Calculated properties

[r²SCAN] PdCuSnBi (P3m1, trigonal), on the lattice of AuCuSnBi: electronic density of states near the Fermi level (within about 0.2 eV) = 0.403 states/eV per atom
[GGA-PBEsol] Pd (Im-3m): electronic density of states near the Fermi level (within about 0.2 eV) = 1.240 states/eV per atom, mean Fermi velocity ⟨v_F⟩ = 4.937 10⁵ m/s, energy relative to the I4/mmm phase = 4.49 meV atom⁻¹
[RPBE] LiPt4PBi2 (P4/mmm, tetragonal): electronic density of states near the Fermi level (within about 0.2 eV) = 0.542 states/eV per atom
[GGA-PBE] MnCoNi2 (Pmmm, orthorhombic), -0.8% biaxial strain in the (001) plane (remark: not the ground state): electronic density of states near the Fermi level (within about 0.2 eV) = 0.956 states/eV per atom, mean Fermi velocity ⟨v_F⟩ = 2.593 10⁵ m/s, spin polarization around the Fermi energy = -20.80 %, maximum atom-resolved spin moment = 3.139 μB, E_strained − E_unstrained = 1.819 meV atom⁻¹, average in-plane stress (tensile positive) = -2.761 GPa
[revTPSS] B1 LuTe: electronic density of states near the Fermi level (within about 0.2 eV) = 0.539 states/eV per atom, mean Fermi velocity ⟨v_F⟩ = 8.346 10⁵ m/s
[GGA-PBE] NiRuAl6 (P-6m2, hexagonal): electronic density of states near the Fermi level (within about 0.2 eV) = 0.355 states/eV per atom
[GGA-PBE] LiLaSb2 (P4/nmm), -2.25% biaxial strain in the (001) plane, other dimensions held (remark: doubtful): electronic density of states near the Fermi level (within about 0.2 eV) = 0.167 states/eV per atom
[r²SCAN] W: electronic density of states near the Fermi level (within about 0.2 eV) = 0.388 states/eV per atom, mean Fermi velocity ⟨v_F⟩ = 8.754 10⁵ m/s, Hill shear modulus = 159.8 GPa, VRH-averaged elastic modulus E = 413.1 GPa, C11 = 571.8 GPa, C12 = 211.9 GPa [observed: shear modulus = 150 GPa, Young's modulus = 405 GPa (298 K, fibre), C11 = 501 GPa (bcc), C12 = 198 GPa (bcc)]
[GGA-PBEsol] LiIn (Pm-3m, cubic), on the lattice of LiPb: electronic density of states near the Fermi level (within about 0.2 eV) = 0.372 states/eV per atom, mean Fermi velocity ⟨v_F⟩ = 11.57 10⁵ m/s
[MS2] CoCuAl (F-43m): electronic density of states near the Fermi level (within about 0.2 eV) = 0.802 states/eV per atom, mean Fermi velocity ⟨v_F⟩ = 3.159 10⁵ m/s
[GGA-PBEsol] B2 NiAl (Pm-3m, cubic), +1.6% biaxial strain in the (111) plane, other dimensions held: electronic density of states near the Fermi level (within about 0.2 eV) = 0.423 states/eV per atom, mean Fermi velocity ⟨v_F⟩ = 7.268 10⁵ m/s, E_strained − E_unstrained = 7.514 meV atom⁻¹, average in-plane stress (tensile positive) = 6.341 GPa
[r²SCAN] Ti3Co3Ge2Si (P-6, hexagonal), +1% biaxial strain in the (0001) plane: electronic density of states near the Fermi level (within about 0.2 eV) = 0.750 states/eV per atom, E_strained − E_unstrained = 2.251 meV atom⁻¹, average in-plane stress (tensile positive) = 2.785 GPa
[GGA-PBEsol] SbGaP2 (P3m1, trigonal): electronic density of states near the Fermi level (within about 0.2 eV) = 0.371 states/eV per atom
[LDA (VWN)] Nb2MoGe2Si4 (Cm, monoclinic): electronic density of states near the Fermi level (within about 0.2 eV) = 0.311 states/eV per atom
[GGA-PBEsol] NaGa4 (I4/mmm), -0.5% uniaxial strain along [001]: electronic density of states near the Fermi level (within about 0.2 eV) = 0.211 states/eV per atom, E_strained − E_unstrained = 0.139 meV atom⁻¹, σ (uniaxial, tension positive) = -0.569 GPa
[DFT-LDA] rock-salt AgF (Fm-3m, cubic), -1% biaxial strain in the (110) plane (remark: doubtful): electronic density of states near the Fermi level (within about 0.2 eV) = 0.264 states/eV per atom
[optB88-vdW] AsVSe4 (P-6m2, hexagonal), on the lattice of SbVSe4: electronic density of states near the Fermi level (within about 0.2 eV) = 0.412 states/eV per atom, spin polarization around the Fermi energy = -21.06 %, maximum atom-resolved spin moment = 1.015 μB
[r²SCAN] RhCu (Cmmm), at 6 GPa: electronic density of states near the Fermi level (within about 0.2 eV) = 1.164 states/eV per atom, mean Fermi velocity ⟨v_F⟩ = 3.732 10⁵ m/s
[GGA-PBE] Mg2Ag3In3 (P-6m2, hexagonal): electronic density of states near the Fermi level (within about 0.2 eV) = 0.297 states/eV per atom
[revPBE] NaInPCl (P-6m2, hexagonal): electronic density of states near the Fermi level (within about 0.2 eV) = 1.227 states/eV per atom, mean Fermi velocity ⟨v_F⟩ = 1.886 10⁵ m/s
[GGA-PBE] hcp Co, +1.6% biaxial strain in the (0001) plane: electronic density of states near the Fermi level (within about 0.2 eV) = 0.885 states/eV per atom, mean Fermi velocity ⟨v_F⟩ = 3.296 10⁵ m/s, spin polarization around the Fermi energy = -64.70 %, maximum atom-resolved spin moment = 1.691 μB, average in-plane stress (tensile positive) = 6.589 GPa [observed: unstrained Co (P63/mmc): ordered moment = 1.71 μB (powder, for Co)]
[AM05] GaBAsSb (Pmm2, orthorhombic), +1.5% uniaxial strain along [100] (remark: doubtful): electronic density of states near the Fermi level (within about 0.2 eV) = 0.038 states/eV per atom
[SCAN] TaN (P6_3/mmc, hexagonal): electronic density of states near the Fermi level (within about 0.2 eV) = 0.206 states/eV per atom
[r²SCAN] TiW (P2_1/m, monoclinic), +1% biaxial strain in the (001) plane: electronic density of states near the Fermi level (within about 0.2 eV) = 1.079 states/eV per atom, mean Fermi velocity ⟨v_F⟩ = 3.473 10⁵ m/s, E_strained − E_unstrained = 2.389 meV atom⁻¹, average in-plane stress (tensile positive) = 2.479 GPa